| Crystal | Space group | Case | experiment | Functional | Remark | Result |
|---|---|---|---|---|---|---|
| NiAs-type molybdenum mononitride | - | - | - | SCAN | - | electronic DOS in a window of about ±0.2 eV centered on the Fermi energy 0.460 states/eV per atom; average band velocity magnitude at EF 7.212 10⁵ m/s |
| rhombohedral dicalcium nitride | R-3m | - | - | r2SCAN+D3(BJ) | - | E_f -1.0 eV/atom |
| monoclinic Zn5HgSTe5 | Cm | on the lattice of Cd5HgSTe5 | - | PBE0@PBE | - | calculated Eg (direct) 1.523 eV |
| cubic PbGe | F-43m | at 4 GPa | - | DFT (PBEsol) | - | volume per atom 29 Å³ per atom |
| tetragonal zirconium disulfide | P42/nmc | - | - | LDA (VWN) | doubtful: it includes the strain energy of another functional's geometry | energy difference ΔE with respect to the Fm-3m phase -56.04 meV/atom |
| hexagonal VTiC2 | P-6m2 | - | - | DFT (PBEsol) | - | electronic DOS in a window of about ±0.2 eV centered on the Fermi energy 0.437 states/eV per atom; average band velocity magnitude at EF 4.621 10⁵ m/s |
| MgCo6Ge6 | P6/mmm | +1% biaxial strain in the (10-10) plane, other dimensions held | - | DFT (PBE) | - | mean nearest-neighbor separation 2.467 angstrom; shortest bond length from Co to its first coordination sphere 2.434 angstrom; distance from Co to its farthest first-shell neighbor 2.647 angstrom |
| orthorhombic titanium orthosilicate | Cmmm | - | - | DFT-LDA | - | electron band mass 0.81 m_0 |
| Sr2PdTeO6 | I4/m | - | - | DFT (PBE) | - | electron band mass 1.21 m_0 |
| In4AlP3As2 | R3m | - | - | PET-OMat-S (machine-learned potential) | - | volume per atom 26 Å³ per atom |
| GaAlTe2 | - | sheet, -0.8% biaxial strain in its plane | - | PBE+D3(BJ) | - | calculated Eg (direct) 2.332 eV |
| FeNi | Pmmn | - | FeNi (alloy, Fm-3m): ordered moment 2.6 μB (for Fe, neutron diffuse scattering) | DFT (PBEsol) | - | electronic DOS in a window of about ±0.2 eV centered on the Fermi energy 0.887 states/eV per atom; spin polarisation near the Fermi level -50.57 %; maximum spin magnetic moment on a single atom 2.481 μB; isotropically averaged Drude plasma energy 5.650 eV; direction-averaged ρλ 7.578 10⁻¹⁶ Ω m² |
| orthorhombic PbBiFeTiO6 | Imm2 | +3% biaxial strain in the (001) plane | - | r2SCAN meta-GGA | - | volume per atom 13 Å³ per atom |
| trigonal YScAlN3 | P3m1 | - | - | PET-OMat-S+D3(BJ) (machine-learned potential) | - | volume per atom 11 Å³ per atom |
| trigonal LaSc2N3 | P-3m1 | - | - | HSEsol | doubtful: the step to a band edge, which was taken from another method's bands, may not hold here | calculated energy gap 0.4 eV |
| SnSiO4 | P21 | -0.8% biaxial strain in the (100) plane | - | DFT (PBE) | - | length of lattice vector a 7.642 angstrom; length of lattice vector b 7.526 angstrom; cell length c 7.536 angstrom; mass density 3.230 g cm⁻³; mean nearest-neighbor separation 1.743 angstrom; shortest bond length from Si to its first coordination sphere 1.626 angstrom |
| hexagonal AlCu | P-6m2 | +2.4% biaxial strain in the (0001) plane | - | vdW-DF2 | without LO-TO splitting | highest phonon wavenumber at q = 0 (without LO–TO splitting) 275 1/cm |
| Mo6PbS8 Chevrel phase | - | -1.5% biaxial strain in the (0001) plane | - | DFT (PBEsol) | - | lattice strain perpendicular to the (0001) planes 0.822 % |
| PdCu5Sn2 | Pm | - | - | LAK | doubtful: it includes the strain energy of another functional's geometry | E_f 0.0 eV/atom |
| ZrSnS4 | - | nanosheet, +1% uniaxial strain in its plane, at right angles to a shortest lattice vector | - | DFT (PBE) | doubtful: the gap is so narrow that the bands may be inverted | electron band mass 0.39 m_0 |
| cubic diamond (carbon) | - | +3% biaxial strain in the (110) plane | unstrained C (diamond, Fd-3m): highest zone-centre phonon 1332.3 cm⁻¹ (triply degenerate, only first-order mode, Raman) | AIREBO (force field) | without LO-TO splitting | highest phonon wavenumber at q = 0 (without LO–TO splitting) 1559 1/cm |
| trigonal Mo2S3Se | P3m1 | +0.5% uniaxial strain along [11-20] | - | HSE06@PBE | - | calculated Eg (direct) 1.923 eV |
| Mg2Cd3Hg3S8 | P222 | - | - | DFT (PBE) | - | volume per atom 26 Å³ per atom |
| tetragonal bismuth oxytelluride | I4/mmm | - | - | DFT (PBE) | - | volume per atom 21 Å³ per atom |
| SrScGa8 | C2/m | - | - | optB88-vdW | doubtful | electronic DOS in a window of about ±0.2 eV centered on the Fermi energy 0.403 states/eV per atom |
| tetragonal lead titanate | - | -2.4% biaxial strain in the (110) plane | - | r2SCAN meta-GGA | doubtful | electron band mass 0.85 m_0 |
| tetragonal ZnPbO2 | P4mm | -1% uniaxial strain along [100] | - | rev-vdW-DF2 | - | E(ε) − E(0) 0.018 meV/atom; uniaxial tensile stress (negative in compression) -0.051 GPa |
| Cd2Bi2Te5 | P-3m1 | +1.5% uniaxial strain along [1-100] | - | LDA (VWN) | doubtful | electronic DOS in a window of about ±0.2 eV centered on the Fermi energy 0.094 states/eV per atom |
| cubic FeCoNi2 | F-43m | - | - | rSCAN | - | electronic DOS in a window of about ±0.2 eV centered on the Fermi energy 0.968 states/eV per atom; average band velocity magnitude at EF 2.790 10⁵ m/s; spin polarisation near the Fermi level -73.06 %; maximum spin magnetic moment on a single atom 2.931 μB |
| Si5GeN8 | Cc | +2% biaxial strain in the (001) plane, other dimensions held | - | r2SCAN meta-GGA | - | calculated Eg (direct) 4.449 eV |
| trigonal TaSnS3Se | P3m1 | on the lattice of VSnS3Se | - | r2SCAN+rVV10 | - | electronic DOS in a window of about ±0.2 eV centered on the Fermi energy 0.326 states/eV per atom |
| orthorhombic Lu2Co3Ga9 | Cmcm | - | - | DFT (PBE) | - | length of lattice vector a 12.67 angstrom; length of lattice vector b 7.343 angstrom; cell length c 9.343 angstrom |